Computed values

| Formula | Symmetry | System | Method | V/N [Å³/atom] | experiment |
|---|---|---|---|---|---|
| Mn3FePd4 | P2/m | -1% biaxial strain in the (001) plane | PET-OMat-S (machine-learned potential) | 14.5 | - |
| rock-salt yttrium nitride | Fm-3m, no. 225 | +2% strain applied along the [001] axis | PET-OMAD-S (machine-learned potential) | 14.5 | unstrained YN (Fm-3m): volume = 14.65 Å³/atom (diffraction) |
| lithium vanadium fluoride (Li2VF6) | P-31m, no. 162 | - | LDA+U | 9.5 | - |
| Hg3SeTe2 | I-4m2, no. 119 | - | Stillinger-Weber (force field) | 31.8 | - |
| RbCd4P2Bi | R-3m | - | r2SCAN | 28.2 | - |
| SbAs3Te6 | P21/m | - | PET-MAD-S 1.6 (machine-learned potential) | 33.0 | - |
| ε-SnCu3 | Pmmn, no. 59 | +1.2% strain applied along the [010] axis | PET-OMAD-S (machine-learned potential) | 13.8 | unstrained SnCu3 (Pmmn): volume = 14.05 Å³/atom (diffraction) |
| cesium calcium bismuth bromide (CsCaBiBr6) | P-31c, no. 163 | - | r2SCAN | 43.3 | - |
| C40 vanadium disilicide | - | - | MACE-MPA-0 (machine-learned potential) | 12.6 | volume = 12.82 Å³/atom (diffraction) |
| Sc3PbO | Pm-3m | - | LDA | 16.8 | - |
| niobium indium aluminum carbide (Nb4InAlC2) | P-6m2, no. 187 | - | optB88-vdW | 15.5 | - |
| Sr2CdGeN | P21/m | - | HSE12s | 25.1 | - |